Task: estimate the PET-MAD-S 1.6+D3(BJ) (machine-learned potential) result for CS2 (P42/mnm, tetragonal) (remark: doubtful: it relaxed to a cell whose proportions differ from the given one's by over 8%).
Answer: V/N 26.6 Å^3/atom

Q: What does GGA-PBEsol give for In3Ga4BSb8 (P3m1, trigonal)?
A: The V/N is 29.3 Å^3/atom.

Q: What does GGA-PBEsol give for Hf2SiGeO8 (I-4m2, tetragonal)?
A: The V/N is 11.1 Å^3/atom.

Q: What does r²SCAN give for L12 Pd3Sn?
A: The V/N is 16.1 Å^3/atom.
As measured, it has a volume of 15.71 Å³/atom (diffraction).

Task: estimate the HSE result for MgTaAu6 (P4/mmm).
Answer: V/N 17.6 Å^3/atom

Task: estimate the GGA-PBEsol result for Eu3SnZnTe5 (R3m) (at 2 GPa).
Answer: V/N 29.2 Å^3/atom

Q: What does GGA-PBEsol give for LuRu (Pm-3m)?
A: The V/N is 17.8 Å^3/atom.
Experimentally, LuRu (Pm-3m) has a volume of 18.45 Å³/atom (diffraction).

Q: What does PET-OMAD-S (machine-learned potential) give for ZrNiGe (P4/nmm, tetragonal) (P = 10 GPa)?
A: The V/N is 14.6 Å^3/atom.

Q: What does PET-OMAD-S+D3(BJ) (machine-learned potential) give for C10H6Te2 (P-1, triclinic) (ε_biax = -1.2% in the (001) plane)?
A: The V/N is 11.4 Å^3/atom.
In experiments on unstrained C10H6Te2 (P-1), the volume is 13.11 Å³/atom (298 K, diffraction).

Q: What does r²SCAN give for high-pressure clinoenstatite (MgSiO3) (C2/c)?
A: The V/N is 10.0 Å^3/atom.
In the lab, MgSiO3 (Pbca) shows a volume of 10.42 Å³/atom (diffraction).

Q: What does PBEsol+D3(BJ) give for P (Fmmm, orthorhombic) (P = 3 GPa) (remark: doubtful)?
A: The V/N is 13.7 Å^3/atom.
When P (Cmce) at ambient pressure is measured, the volume is 19.03 Å³/atom (293 K, diffraction).

Q: What does MACE-MPA-0 (machine-learned potential) give for post-perovskite CaPtO3?
A: The V/N is 11.8 Å^3/atom.
In experiments on it, the volume is 11.40 Å³/atom (diffraction).

Q: What does r²SCAN give for KScRu2O6 (P4/mmm, tetragonal) (P = 3 GPa)?
A: The V/N is 11.3 Å^3/atom.

Task: estimate the rigid-ion Morse (force field) result for Sr2SnO4 (P42/ncm, tetragonal) (remark: doubtful).
Answer: V/N 15.0 Å^3/atom

Q: What does LDA give for Sn3As4 (P-43m) (at 1 GPa)?
A: The V/N is 25.6 Å^3/atom.

Task: estimate the r²SCAN result for Cd3Sn2Se2Te3 (C2/m, monoclinic).
Answer: V/N 27.9 Å^3/atom

Task: estimate the r²SCAN result for NaLaNiCuAs2 (P-6m2, hexagonal) (ε_biax = +1.6% in the (0001) plane).
Answer: V/N 20.7 Å^3/atom

Q: What does r2SCAN+D3(BJ) give for W2MoReSe8 (Imm2) (+2% biaxial strain in the (010) plane)?
A: The V/N is 21.0 Å^3/atom.

Q: What does r²SCAN give for Li2MgBr4 (Cmmm, orthorhombic)?
A: The V/N is 23.4 Å^3/atom.

Q: What does PET-OMat-S+D3(BJ) (machine-learned potential) give for C6H10INO2 (P-1, triclinic) (P = 4 GPa) (remark: doubtful: the cell isn't fully relaxed)?
A: The V/N is 8.1 Å^3/atom.
In experiments on C6H10INO2 (P-1) at ambient pressure, the volume is 10.57 Å³/atom (293 K, diffraction).

Task: estimate the MACE-MPA-0 (machine-learned potential) result for ScAgCr2O8 (I-4m2, tetragonal) (P = 8 GPa).
Answer: V/N 12.1 Å^3/atom

Task: estimate the MACE-MPA-0 (machine-learned potential) result for Ni2CoGaO6 (R3, rhombohedral) (ε_biax = +2% in the (0001) plane).
Answer: V/N 9.8 Å^3/atom

Task: estimate the SevenNet-l3i5 (machine-learned potential) result for BaAg2Ge2 (I4/mmm, tetragonal) (+0.8% uniaxial strain parallel to [100]).
Answer: V/N 23.8 Å^3/atom
Measurements on unstrained BaAg2Ge2 (I4/mmm) find a volume of 22.42 Å³/atom (diffraction).

Task: estimate the MACE-MPA-0 (machine-learned potential) result for Cr2TaHfC4 (P2/m, monoclinic) (remark: not the ground state).
Answer: V/N 9.9 Å^3/atom